Benchmark for hexagonal BaVS3 (P63/mmc)

Lattice constant a: calculated: GGA-PBE 6.722 Å | expt.: 6.72 Å (hexagonal, 298 K); 6.728 Å (diffraction); 6.719 Å (diffraction); 6.713 Å (hexagonal, 300 K, synchrotron powder XRD)
Density: calculated: r²SCAN 4.21 g/cm³; GGA-PBE 4.226 g/cm³ | expt.: 4.28 g/cm³ (hexagonal, X-ray diffraction)
Volume: calculated: PET-OMat-S (machine-learned potential) 22.44 Å³/atom; SevenNet-0 (machine-learned potential) 22.46 Å³/atom; r²SCAN 22.43 Å³/atom; GGA-PBE 22.35 Å³/atom; MACE-MPA-0 (machine-learned potential) 21.95 Å³/atom | expt.: 22.06 Å³/atom (diffraction)
Lattice constant c: calculated: GGA-PBE 5.709 Å | expt.: 5.615 Å (hexagonal, 300 K, synchrotron powder XRD); 5.626 Å (diffraction); 5.61 Å (hexagonal, 298 K)